Simulation summary

* In$_5$RhLa (P4/mmm), Cd at the In position (Cd$_{In}$) (12-fold site), 1 in every 20 substituted: PBEsol DOS near E$_F$ (about ±0.4 eV) 0.351 states/eV per atom
* AlGa$_2$AsSb$_2$, (010) thin film, ~9 Å thick ({100} of the parent tetragonal lattice): HSE06@PBE calculated direct band gap 1.355 eV
* SnPd$_2$Ge (Pmn2$_1$): LDA cell length a 3.561 Å, b-axis length 6.108 Å, unit-cell parameter c 6.253 Å, calculated density 9.867 g cm⁻³, average nearest-neighbour interatomic distance 2.546 Å, minimum distance between any two atoms 2.481 Å
* Cd2SeTe (P3m1), (11-20) surface, 9.1 Å film: PET-OMAD-S (machine-learned potential) surface energy per unit area 0.23 J/m²
* In$_5$PAs$_4$ (R3m): PET-OMat-S (machine-learned potential) bulk modulus 50 GPa
* xenotime yttrium phosphate, (110) surface, 9.7 Å thick layer: r²SCAN+rVV10 calculated band gap 5.38 eV [observed: bulk YPO4 (I41/amd): optical gap 8.55 eV (powder, 7 K, exciton peak in VUV luminescence excitation spectrum)]
* W$_2$Ta (Fmmm), (010) surface, 11.5 Å thick layer: PBE DOS near E$_F$ (about ±0.2 eV) 0.668 states/eV per atom
* HfZrCN (R3m), W at the Zr position (W$_{Zr}$), W doping level: 25%: PBE DOS near E$_F$ (about ±0.4 eV) 0.276 states/eV per atom
* ZrTa4C5 (I4/m), N substituting for C (next to 4 Ta and 2 Zr), 1 in 15: PBE DOS near E$_F$ (about ±0.4 eV) 0.289 states/eV per atom
* Ag$_3$Au (Cmmm), neutral interstitial N atom (N$_{i}$), supercell size: 32 atoms: AM05 (remark: doubtful) DOS near E$_F$ (about ±0.4 eV) 0.292 states/eV per atom
* TaLi$_2$SbO$_6$ (R3), neutral Li self-interstitial (Li$_{i}$), 40-atom cell, chemical potentials of the pure elements: PBEsol defect formation energy -0.63 eV
* ZrHfC$_2$ (P4/mmm), Sc at the Zr position (Sc$_{Zr}$), 1 in every 8 substituted: PBEsol cell length a 3.277 Å, unit-cell parameter c 4.635 Å, ⟨d⟩ from the doped site to its 6 NNs 2.324 Å, atomic volume change ΔΩ/Ω$_0$ -0.248 %
* carobbiite (potassium fluoride), (110) surface, 20.6 Å thick layer: PBE+D3(BJ) EA 0.90 eV
* rock salt cadmium oxide, (110) surface, 9.9 Å thick layer: r²SCAN+rVV10 vacuum work function 5.04 eV
* VSrN$_2$ (P2$_1$/c), (010) surface, 7.3 Å thick layer: PBEsol average nearest-neighbour interatomic distance 1.945 Å, height difference between the highest and lowest nuclei in the film 5.945 Å, minimum distance between any two atoms 1.703 Å
* cesium chloride (CsCl) (Pm$\bar{3}$m), (110) surface, 11.2 Å thick layer: LDA surface energy per unit area 0.24 J/m²